Computed values

[HSE06+D3(BJ)] S3SeVW (P3m1), substitutional iodine impurity at the sulfur site (site 1 of 6), substituted fraction x = 1/18 (remark: doubtful: the cell isn't fully relaxed): density of states within about 0.4 eV of the Fermi level = 0.183 states/eV per atom, spin polarisation near the Fermi level = -18.80 %, net spin moment of the cell = 6.016 μB, largest spin moment on one atom = 1.176 μB
[HSE06] In2TeSe, sheet: calculated widest gap near the Fermi level = 1.951 eV, calculated gap between filled and empty levels = 1.951 eV
[GGA-PBEsol] Ag4SnSb (P4/mmm), (110) surface, 10.5 Å film: surface energy = 0.5 J/m2
[r²SCAN] LaN2V (P3121), (10-10) face, t_film = 11.2 Å: magnetic moment = 0.3 μB/atom
[SCAN] Ge8SSe5Te2 (Pm), Sb substituting for Ge (site 6 of 8), 1 in 16 (remark: doubtful: it includes the strain energy of another functional's geometry): substitution energy = 0.8 eV
[GGA-PBEsol] FeGaRhZr (F-43m): lowest optical phonon at the zone centre (negative if imaginary) = 192.6 cm⁻¹
[HSE03] CuMoRh2 (I4/mmm): elastic Debye temperature = 438.7 K
[r²SCAN] PbSSnTe (P21/m), (010) face, t_film = 10.8 Å: electron affinity = 3.8 eV
[GGA-PBEsol] HfSe3Te3Zr2, substitutional bromine impurity at the tellurium site (site 3 of 3) in a sheet, substituted fraction x = 1/9: substitution energy = -1.1 eV
[GGA-PBEsol] In3Al3P2Sb4 (P1), neutral P vacancy (next to 3 Al and 1 In), 24-atom cell: calculated gap between filled and empty levels = 0.000 eV
[LDA] AgCuHgGeSe4 (I-4), Ga substituting for Hg, 1 in 4 (remark: doubtful: it includes the strain energy of another functional's geometry): substitution energy = -0.3 eV
[MACE-MPA-0 (machine-learned potential)] Ba2IrNiZn6 (R-3m): bulk modulus = 51 GPa
[r²SCAN] Ni12Ti (I4/mmm): lattice constant a = 7.967 Å, lattice constant c = 4.593 Å
[SCAN] CaAs2 (P21/m), (010) surface, 7.5 Å film: calculated band gap = 0.0 eV
[GGA-PBEsol] CoFeNi (Pnma) (remark: without LO-TO splitting): highest zone-center phonon = 295 cm-1
[r²SCAN] NbWMo, (110) film, about 8 Å thick ({10-10} on the underlying hexagonal axes): density of states within about 0.2 eV of the Fermi level = 0.813 states/eV per atom
[GGA-PBEsol] LaNbO4 (P2/c), neutral interstitial copper atom, 24-site supercell (remark: doubtful: the run may have ended in a false, metastable or unconverged electronic or spin state): net spin moment of the cell = 0.000 μB, largest spin moment on one atom = 0.000 μB
[HISS] AlLa2Si (P21/m), (100) face, t_film = 11.7 Å (remark: doubtful: it includes the strain energy of another functional's geometry): surface energy = 1.2 J/m2
[GGA-PBEsol] BeHg3S3Te (Amm2): bulk modulus = 59 GPa
[HSE03] Ta2WCu (P4/mmm): density of states within about 0.2 eV of the Fermi level = 0.759 states/eV per atom, mean Fermi velocity = 3.341 10⁵ m/s
[GGA-PBEsol] LaGe (P21/m): volume = 26 Å³/atom [lab value: LaGe (Cmcm): volume 26.46 Å³/atom (diffraction)]
[r²SCAN] Se3Sn (P21/m): formation energy = -0.2 eV/atom
[PET-OMat-S (machine-learned potential)] GeNiRh (F-43m): longitudinal speed of sound in a polycrystal = 5.123 km/s, transverse speed of sound in a polycrystal = 2.393 km/s, elastic Debye temperature = 327.3 K
[HSE03] GeCr2VSe6 (R3), neutral H interstitial, 40-atom cell (remark: doubtful: the result may have an error that comes from the set-up or the analysis): largest spin moment on one atom = 3.130 μB